Calculated properties

Sn2S3Se (Ima2), +0.5% biaxial strain in the (001) plane by PBE => mean atomic volume 25.4 Å³ per atom
rhombohedral BaTiO<sub>3</sub> (R3m), -1.6% [0001] uniaxial strain by PBE => calculated lowest direct bandgap 2.962 eV [measured: unstrained BaTiO3 (P4mm): smallest direct gap 3.05 eV (298 K, optical absorption)]
Fe3Cu3Sn2 (P-6m2) by MACE-MPA-0 (machine-learned potential) => single-crystal elastic constant C44 40.61 GPa
C1 Ca1 Cr2 Ge1 (Cmcm) by PBE => calculated band gap on the k-point mesh, which may exceed the true gap (0 if below 0.1 eV) 0.00 eV
PbSiP2 (P3m1), at 8 GPa by PBE+D3(BJ) (remark: without LO-TO splitting) => highest optical phonon frequency at Γ 537 cm^-1
Ge1 Ir3 Pt1 Si3 (Pm) by SCAN => density of states within about 0.2 eV of the Fermi energy 0.234 states/eV per atom
CdZn3S3Se (P3m1), +4.5% biaxial strain in the (0001) plane by PET-OMat-S (machine-learned potential) => lowest q = 0 optical phonon frequency ν<sub>opt</sub> (minus sign if imaginary) 42.04 cm^-1
Ba3ZrTi2O9 (Amm2), -3% uniaxial strain along [100], other dimensions held by PBE => CBM effective mass 0.76 m₀
BaPbHf2O6 (P4/mmm) by PW91 (remark: doubtful) => harmonic mean of the directional hole effective masses 1.592 m₀
ordered Ga<sub>0.5</sub>Al<sub>0.5</sub>P (P3m1), P3m1 ordering, 12% unlike pairs by r2SCAN => ΔH<sub>f</sub> -0.62 eV/atom
Hf2WMo3N6 (P3m1) by r2SCAN => density of states within about 0.4 eV of the Fermi energy 0.387 states/eV per atom
C3 Mo2 N3 Nb4 (P3m1) by LDA => mean atomic volume 10.4 Å³ per atom
tungsten molybdenum carbide WMo<sub>2</sub>C<sub>3</sub> (P-6m2), +2% [1-100] uniaxial strain by r2SCAN => unit-cell edge length a 2.956 Å, c-axis lattice parameter 8.461 Å, ρ<sub>calc</sub> 10.82 g/cm³, average nearest-neighbor distance 2.199 Å, shortest C–neighbor distance in the first coordination shell 2.198 Å, longest C bond length in the first coordination shell 2.218 Å
Re (P63/mmc), +1% uniaxial strain along [0001] by PBE => density of states within about 0.2 eV of the Fermi energy 0.720 states/eV per atom, average v<sub>F</sub> 5.390 10⁵ m/s, strain energy E<sub>s</sub> 2.502 meV/atom, uniaxial tensile stress (negative in compression) 5.452 GPa
lutetium tantalum oxide LuTaO<sub>4</sub> (P-4m2) by r2SCAN => mean atomic volume 11.2 Å³ per atom [measured: LuTaO4 (P2/c): volume 11.92 Å³/atom (diffraction)]
barium copper fluoride BaCuF<sub>4</sub> (Cmc2<sub>1</sub>) by PBEsol => mean atomic volume 14.1 Å³ per atom [measured: volume 14.46 Å³/atom (diffraction)]